Computed values

Measurements on Hg2P3Cl (C2/c) find a = 7.834, b = 8.844 Å (crystal structure refinement, on the paper's own axes).
Task: estimate the PBEsol result for Hg2P3Cl (C2/c).
Answer: a 7.858 Å, lattice parameter b 8.821 Å, unit cell dimension c 7.583 Å, ρ 6.770 g/cm³, nearest-neighbor distance averaged over all atoms 2.412 Å and conventional unit cell angle β 98.72 degrees

Q: What does LDA give for Ga2AlN3 (gallium aluminum nitride) (P3m1) (P3m1 atomic arrangement with 17% mixed pairs)?
A: The ρ is 5.353 g/cm³, the nearest-neighbor distance averaged over all atoms is 1.904 Å, the a is 3.131 Å and the unit cell dimension c is 15.24 Å.

Q: What does GW (G0W0 from PBE) give for InBN2 (P3m1)?
A: The calculated Eg^dir is 1.612 eV.

Q: What does revPBE+D3 give for MgBr2 (R-3m)?
A: The modulus of rigidity (Hill average) is 16.35 GPa, the E_VRH is 40.98 GPa, the C11 is 73.04 GPa, the C12 is 20.69 GPa and the C13 is 11.18 GPa.

Task: estimate the PBEsol result for ordered Y3Sc0.5Al0.5N4 (C2/m).
Answer: a 21.84 Å, lattice parameter b 3.340 Å, unit cell dimension c 5.816 Å, ρ 5.641 g/cm³, nearest-neighbor distance averaged over all atoms 2.337 Å and conventional unit cell angle β 95.44 degrees

Q: What does PBEsol give for AgCu3O2 (silver copper oxide) (R-3m)?
A: The incompressibility is 89 GPa.

Q: What does LDA give for CuGaO2 (copper gallium oxide) (R3m) (under biaxial strain of +2.4% in the (10-10) plane)?
A: The density of states N(E) averaged over approximately EF ± 0.2 eV is 0.338 states/eV per atom, the average Fermi velocity is 1.709 10⁵ m/s, the E_strain is 4.894 meV atom⁻¹ and the mean in-plane stress σ∥ (positive = tensile) is 3.167 GPa.

Q: What does rev-vdW-DF2 give for ordered W0.5Mo0.5Se2 (P-6m2) (under biaxial strain of +1% in the (0001) plane)?
A: The atomic volume is 20.9 A^3/atom.

Q: What does PBEsol give for ordered In1.5Ga0.5O3 (R3) (under biaxial strain of -3% in the (0001) plane)?
A: The mean in-plane stress σ∥ (positive = tensile) is -10.94 GPa.

Task: estimate the vdW-DF-cx result for ZrPtSe4 (zirconium platinum selenide) (P-3m1) (under biaxial strain of +1.6% in the (0001) plane).
Answer: density of states N(E) averaged over approximately EF ± 0.2 eV 0.148 states/eV per atom

Q: What does WC give for SnSi5 (tin silicide) (I-4m2)?
A: The atomic volume is 22.1 A^3/atom.

Task: estimate the PBEsol result for Hf4TiN5 (C2/m).
Answer: shortest Hf–X distance (X in the first shell) 2.184 Å and distance from Hf to its farthest first-shell neighbor 2.276 Å

Experimentally, ZrO2 (tetragonal, P42/nmc) has a smallest direct gap of 5.87 eV (film, nanostructure, 5 nm layers in Al2O3 nanolaminate, Al2O3 absorption subtracted, optical transmission and reflection).
Task: estimate the GW (G0W0 from PBE) result for tetragonal ZrO2 (+1% uniaxial deformation along [110]).
Answer: calculated Eg^dir 5.549 eV

Q: What does PBEsol give for CdMg5Se6 (cadmium magnesium selenide) (P3m1)?
A: The lowest zone-center optical phonon frequency (negative if imaginary) is 25.65 cm⁻¹, the average electronic part of the relative permittivity is 5.108 and the zero-frequency electronic refractive index (directional average) is 2.260.

Q: What does PBE give for ordered Be5Zn0.5Cd0.5O6 (P1) (under biaxial strain of +1% in the (010) plane) (remark: doubtful)?
A: The hole effective mass mh* harmonically averaged over directions is 1.691 m_0.

Task: estimate the PBEsol result for ordered Al0.25Ga0.75N (P-43m) (remark: without LO-TO splitting).
Answer: highest optical phonon frequency at Γ 693 cm⁻¹

Task: estimate the PBEsol result for ordered Sc0.25Al0.75N (P-43m).
Answer: a 4.500 Å, ρ 3.316 g/cm³ and nearest-neighbor distance averaged over all atoms 1.934 Å

When Ba2In2O5 (Ima2) is measured, the volume is 16.97 Å³/atom (diffraction).
Task: estimate the PBEsol result for orthorhombic Ba2In2O5.
Answer: atomic volume 16.8 A^3/atom

Q: What does rigid-ion Morse (force field) give for MgTi2O5 (magnesium titanium oxide) (Cmc21) (remark: doubtful: it relaxed to a cell whose proportions differ from the given one's by over 8%)?
A: The energy difference ΔE with respect to the Cmcm phase is 1.65 meV atom⁻¹.

Q: What does SevenNet-l3i5 (machine-learned potential) give for ordered PtGe0.125Si0.875 (Pm)?
A: The atomic volume is 15.6 A^3/atom.

In experiments on Ta2O5 (Pmmm), the volume is 12.73 Å³/atom (diffraction).
Q: What does CHGNet 0.3.0+D3(BJ) (machine-learned potential) give for Ta2O5 (tantalum oxide) (Pmmn)?
A: The atomic volume is 14.0 A^3/atom.

Task: estimate the r2SCAN result for CuAu-ordered Al0.5Ga0.5As (-0.5% uniaxial deformation along [100]).
Answer: E_strain 0.217 meV atom⁻¹ and uniaxial stress (tension positive) -0.610 GPa

Task: estimate the PBE result for Sc2InGaO6 (Cm) (+1.5% uniaxial strain along [010]).
Answer: atomic volume 12.7 A^3/atom

Q: What does LDA give for Y2InN3 (P-3m1)?
A: The E_form is -1.46 eV/atom.